First-principles data

* AgCuNiSn [Ama2], (100) surface, 8.7 Å film: SG4 mean density of states in a window of roughly ±0.2 eV centred on E$_{F}$ 0.476 states/eV per atom
* BaCaIr2O8 [C2]: r2SCAN meta-GGA calculated density 6.144 g/cm3, mean nearest-neighbour (NN) spacing 1.997 Å, lattice constant c 6.197 Å, mean nearest-neighbour (NN) distance of barium for a coordination number of 6 2.632 Å, mean nearest-neighbour (NN) distance of calcium for a coordination number of 6 2.387 Å
* BaBr$_{2}$O$_{6}$ [C2/c], V$_{Br}^{×}$ center, 36-atom simulation cell: r2SCAN meta-GGA total magnetic moment per cell 1 μB, largest single-site spin moment (m$_{max}$) 0.335 μB
* NiAs-type SnCu [P63/mmc], Fe substituting for Sn, 1 in 16: DFT (PBEsol) mean density of states in a window of roughly ±0.4 eV centred on E$_{F}$ 0.396 states/eV per atom, degree of spin polarisation around E$_{F}$ -20.17 %, total magnetic moment per cell 3.241 μB, largest single-site spin moment (m$_{max}$) 3.103 μB
* MgCu2SiS4 [Pmn21], Mo substituting for Si, 1 in 4: vdW-DF-cx total magnetic moment per cell 2 μB, largest single-site spin moment (m$_{max}$) 1.417 μB
* LaNNiSi(100) surface [P4/nmm], film thickness 5.7 Å: r2SCAN+rVV10 work function Φ 3.05 eV
* Si$_{6}$VW$_{2}$(001) surface [C222], film thickness 6.4 Å: TASK mean density of states in a window of roughly ±0.2 eV centred on E$_{F}$ 0.398 states/eV per atom
* Ge$_{2}$Ir$_{2}$TaV [Pm], v$_{Ir}^{×}$ center (site 6 of 8), 48 atoms per supercell, pure elements as reference: HSE06 hybrid DFT defect formation energy 3.93 eV
* Sc2PdSi2 [P4/mbm]: PET-OMAD-S (machine-learned potential) single-crystal elastic constant C44 88.57 GPa, Hill-averaged Poisson ratio 0.231, longitudinal sound velocity v$_{l}$ (polycrystalline) 6.475 km s⁻¹, polycrystalline shear wave velocity 3.829 km s⁻¹, elastic Debye temperature θ$_{D}$ 495.9 K
* AsISr$_{2}$(11-20) surface [R-3m], film thickness 4.6 Å: HISS E$_{vac}$ − E$_{VBM}$ 4.05 eV
* CaZn$_{5}$Zr$_{4}$(101) surface [P4/mmm], film thickness 13.2 Å: r2SCAN meta-GGA E$_{surf}$ 1.71 J m⁻²
* AgAuC$_{4}$K$_{2}$ [Pmmm]: DFT (PBEsol) volume per atom 24.4 A^3/atom
* Ag8In3 [C2/m], (110) surface, 11.2 Å film: HSE06 hybrid DFT mean density of states in a window of roughly ±0.2 eV centred on E$_{F}$ 0.252 states/eV per atom
* TaSi2 [P3212], Au substituting for Si, 1 in 18: DFT (PBEsol) mean density of states in a window of roughly ±0.4 eV centred on E$_{F}$ 0.286 states/eV per atom
* zircon-type LuO$_{4}$V [I4$_{1}$/amd]: PBEsol+SOC theoretical largest E$_{g}$ near the Fermi energy 2.893 eV, theoretical HOMO-LUMO energy gap ΔE$_{HL}$ 2.893 eV [experiment: band gap = 3.79 eV (normal-incidence reflectance maximum)]
* BaRh$_{2}$Zn$_{2}$ [I4/mmm], Cs$_{Ba}$ center, 1 out of 5: HSE06 hybrid DFT substitution energy E$_{sub}$ 2.83 eV
* A15 Mo$_{3}$Si [Pm-3n], Cr$_{Si}$ center, 1 out of 8: DFT (PBEsol) mean density of states in a window of roughly ±0.4 eV centred on E$_{F}$ 0.573 states/eV per atom, degree of spin polarisation around E$_{F}$ 5.60 %, total magnetic moment per cell 2.095 μB, largest single-site spin moment (m$_{max}$) 1.598 μB
* In$_{4}$MnS$_{8}$Sn [R3m]: DFT (PBEsol) (remark: not the ground state) unit-cell edge length a 7.750 Å, lattice constant c 17.61 Å
* ClLi(110) surface [F-43m], film thickness 15.4 Å: LAK E$_{vac}$ − E$_{VBM}$ 8.02 eV
* Ba2CaCu2ZnO6 [P4/mmm], (101) surface, 7.3 Å film: HSE06 hybrid DFT mean density of states in a window of roughly ±0.2 eV centred on E$_{F}$ 0.231 states/eV per atom
* rock-salt OZn [Fm-3m]: r2SCAN meta-GGA unit-cell edge length a 4.278 Å, calculated density 6.902 g/cm3, mean nearest-neighbour (NN) spacing 2.139 Å, shortest nearest-neighbor distance 2.139 Å [experiment: a = 4.275 Å (rocksalt, high-pressure phase, zero-pressure cell, X-ray diffraction), density = 6.91 g/cm³ (rock salt)]
* In$_{3}$La$_{3}$NiPt$_{2}$(10-10) surface [P-62m], film thickness 19.7 Å: OFR2 work function Φ 2.79 eV
* ordered Nb$_{3}$Mo$_{0.25}$W$_{0.75}$ [I4/mmm]: r2SCAN meta-GGA mean density of states in a window of roughly ±0.4 eV centred on E$_{F}$ 1.079 states/eV per atom, enthalpy of mixing ΔH$_{mix}$ from the P4/mmm end members Nb$_{3}$Mo and Nb$_{3}$W -0.382 meV atom⁻¹
* Pb5Zn5Se8Te2 [P1], As substituting for Se (site 8 of 8), 1 in 16: BEEF-vdW (remark: doubtful: it includes the strain energy of another functional's geometry) substitution energy E$_{sub}$ 1.66 eV